DFT results

We ran r2SCAN on a (100)-oriented surface of Ni8BeGe3 in Pm (without spin polarization) and found that its surface energy σ is 1.81 J m-2.
When In4Se3 (tetraindium triselenide) in Pmma is calculated with r2SCAN, the total magnetic moment per atom is 0.00 Bohr magnetons per atom.
When Hf3Al3C5 in P63/mmc is calculated with G0W0 from r²SCAN, the G0W0 quasiparticle lifetime of electrons 2 eV above the Fermi level is 14.3 fs, the G0W0 electron inelastic mean free path at 2 eV is 7.9 nm and the G0W0 electron inelastic mean free path at 5 eV is 1.4 nm.
When Pd4Be7Si in P-3m1 is calculated with isotropic Eliashberg theory in PBEsol, the isotropic Eliashberg Tc is 1.1 K.
We ran r²SCAN+rVV10 on OsAlP in Aea2 and found that its volume is 14.3 Å³ per atom.
We ran r2SCAN on Nb3Tc4Ga2 in I4/mmm (spin-orbit: if heavy) and found that its 300 K resistivity of 8-nm-wide square nanowires from r2SCAN, corrected for spin-orbit interaction where applicable is 26.9 μΩ-cm.
We ran r²SCAN+rVV10 on Tl2Zn3Te4 in Ibam and found that its total magnetic moment per atom is 0.00 Bohr magnetons per atom.
We ran r2SCAN on Sc17Ti18N36 in I-4m2 and found that its modulus of elasticity in shear is 185 GPa and its modulus of elasticity is 443 GPa.
When MgMoSeO6 in P21212 is calculated with r²SCAN+rVV10, the mass per unit volume is 4.44 g/cm³, the energy relative to the most stable decomposition products is 50 meV per atom and the cohesive energy per atom is 4.98 eV/atom.
We ran r²SCAN+U on AlV2O4 in I41/amd and found that its formation energy from the elements is -2.77 eV/atom.
When FeF4 (iron(IV) fluoride) in C2/c (temperature: 300) is calculated with r²SCAN+U (remark: without scattering by spins), the lattice thermal conductivity along the most conductive direction at 300 K (BTE, r2SCAN+U) is 1.97 W m-1 K-1, the average lattice thermal conductivity of the isotopically pure crystal at 300 K (BTE, r2SCAN+U) is 1.47 W m-1 K-1, the a-axis lattice thermal conductivity κ_lat at 300 K (r2SCAN+U, phonon BTE) is 1.88 W m-1 K-1, the lattice contribution to the thermal conductivity along b at 300 K (Peierls–Boltzmann equation, r2SCAN with a Hubbard U correction) is 0.65 W m-1 K-1 and the κL along c at 300 K (r2SCAN+U, phonon BTE) is 1.89 W m-1 K-1.
When Sc4TiN5 in I4/m is calculated with r2SCAN, the modulus of elasticity in shear is 179 GPa and the modulus of elasticity is 426 GPa.
When a (01-13)-oriented surface of Nb4CN3 in P3m1 is calculated with PBEsol, the surface energy σ is 1.96 J m-2.
We ran r²SCAN+rVV10 on Cu2BC4NI2 in C2 and found that its volume is 16.8 Å³ per atom.
We ran r²SCAN+rVV10 on Tl2Pb2ZrTe5 in P41 and found that its mass per unit volume is 7.71 g/cm³, its energy relative to the most stable decomposition products is 25 meV per atom and its cohesive energy per atom is 3.55 eV/atom.
When ScNb4C4N in P4/nmm is calculated with r2SCAN, the formation energy from the elements is -0.94 eV/atom.
When Cs9Sc(BO3)4 in C2 is calculated with r2SCAN, the formation energy from the elements is -2.26 eV/atom.
When BiAuTe in C2/c is calculated with r²SCAN+rVV10, the total magnetic moment per atom is 0.00 Bohr magnetons per atom.
We ran HSEsol on CsLiZrS3 in Cmcm and found that its high-frequency relative permittivity is 5.48, its lowest optical phonon frequency at Γ is 45 cm^-1 and its highest optical phonon frequency for q → 0 including the nonanalytic term is 521 cm^-1.
We ran r²SCAN+rVV10 on full-Heusler Ru2TiSn and found that its energy relative to the most stable decomposition products is -145 meV per atom.
We ran Boltzmann equation in the hybrid HSE06 on ordered Na0.5Li0.5CuO2 in P2/m (temperature: 300) and found that its mode-averaged phonon linewidth normalized by frequency at 300 K with the HSE06 hybrid functional is 13.8 %.
Experimentally, ZrTiO4 (alloy, Pbcn) has a formation enthalpy of -2024 kJ/mol (298.15 K, oxide-melt solution calorimetry). We ran r²SCAN+U on ZrTiO4 in I41/amd and found that its formation energy from the elements is -3.46 eV/atom.
We ran DD-RSH-CAM with spin-orbit coupling on Cu3AlGeS5 in P1 and found that its calculated DD-RSH-CAM minimum direct gap minus fundamental gap is 0.00 eV.
We ran Boltzmann equation in r²SCAN on Li3La6ZnIn3Se16 in R3c (temperature: 300) and found that its average lattice thermal conductivity at 300 K from the Boltzmann transport equation with r2SCAN is 0.98 W m-1 K-1, its minimum principal component of κph(300 K) from the BTE at the r²SCAN level is 0.95 W m-1 K-1, its ratio of κL in the most conductive direction to that in the least conductive at 300 K (Boltzmann transport, r²SCAN) is 1.10, its average phonon broadening relative to mode frequency at 300 K from the BTE with the r2SCAN functional is 2.20 % and its ratio of coherence conductivity κc to total lattice thermal conductivity κL at 300 K (BTE with the r2SCAN functional) is 26.85 %.
In the lab, In0.5Ga0.5As (alloy, F-43m) shows a thermal conductivity of 0.05 W/(cm K) (polycrystal, lattice part, minimum of the alloy series). When CuAu-type In0.5Ga0.5As (temperature: 300) is calculated with r²SCAN+rVV10, the lattice thermal conductivity along [001] at 300 K obtained by solving the BTE with r2SCAN force constants is 18.69 W m-1 K-1.
When Be4Al7CrO16 in Pm is calculated with r²SCAN+U, with HSE06's ε∞, the static dielectric constant ε0 is 8.8.
We ran HSE06 on Na7BiMg2HgTeO12 in P2 and found that its calculated energy band gap is 2.77 eV.
When LiMo3N4 in R3m is calculated with r2SCAN, the volume is 9.8 Å³ per atom.
We ran HSE06 on LiTaOsSi in F-43m and found that its calculated minimum direct band gap is 2.33 eV, its mass per unit volume is 12.33 g/cm³ and its energy relative to the most stable decomposition products is -52 meV per atom.
We ran r2SCAN on the (10-1) surface of alpha-RuP4 in P21/c (remark: may be polar) and found that its surface energy σ is 1.45 J m-2.
We ran r2SCAN on KHg2NbMo2Te2Se4 in Cm and found that its mass per unit volume is 7.16 g/cm³, its energy relative to the most stable decomposition products is 45 meV per atom and its cohesive energy per atom is 3.51 eV/atom.
When Cu4MgNb2Te8 in I-4m2 (temperature: 600, carriers: holes, doping: 19) is calculated with r²SCAN's bands with HSE06's correction to the gap (with spin-orbit coupling), the calculated SOC-corrected band gap is 1.41 eV.